First-principles data

At the r2SCAN+rVV10 level, the (01-15) surface of TlHg2TaO6 (R-3) shows a surface energy per unit area of 1.07 J/m^2.
At the r2SCAN ΔSCF with a full core hole level, the O-bridged dimer H3C-Si-O-Si-F (ε = −2%) shows a ΔBE(Si 2p, right atom) of 1.79 eV.
At the DFT-PBE level, the hexagonal close-packed lead (10-11) surface shows a surface energy per unit area of 0.30 J/m^2. Experimentally, Pb (Fm-3m) has a mean surface energy of 0.62 J/m² (high temperature, printed temperature unit doubtful).
According to DFT-r2SCAN, Cs20K6Si6O25 (R-3, #148) (spin-unpolarized) has a ΔEf of -2.06 eV/atom.
At the r2SCAN+rVV10 level, Hf5Pt4Sb (Pmmn, #59) (spin-unpolarized) shows a mass per unit volume of 15.25 g/cc, a crystal binding energy relative to isolated atoms of 7.11 eV/atom and a total DOS at the Fermi energy of 0.511 per eV per atom.
According to DFT-r2SCAN, PrPt2B (P6222, #180) (remark: 4f moments left out) has a net magnetic moment μ of 0.00 μ_B/atom.
At the PBE-D4 level, Rh2(but-2-ynedioate)₂(1,4-diazabicyclo[2.2.2]octane) shows an E_bind(CF4) of 20.3 kJ/mol, an E_bind(NF3) of 16.0 kJ/mol, an E_bind(CHF3) of 28.4 kJ/mol and a restricting pore diameter of 5.7 Å.
At the r2SCAN+rVV10 level, tetragonal lanthanum dicarbide shows a theoretical bandgap of 0.00 eV. In experiments on LaC2 (I4/mmm), the band gap is 0 eV (a metal, no gap).
According to DFT-PBE, the PtCd (110) surface (P4/mmm, #123) has a vacuum work function of 4.39 eV.
According to PBEsol interface lineup with HSE06 oxide band edges, the MoC electrode on the HfO2/SiO2 bilayer (1.2 nm/0.4 nm) with 1 N at the O plane and 2 Al at the cap plane has an effective work function of 4.57 eV.
According to DFT-r2SCAN, Mg2Ti5N8 (C2/m, #12) has a mean atomic volume of 10.1 Å3/atom.
According to DFT (LDA), Cs2CdCl4 (cesium tetrachlorocadmate) (I4/mmm, #139) has a mass per unit volume of 4.01 g/cc.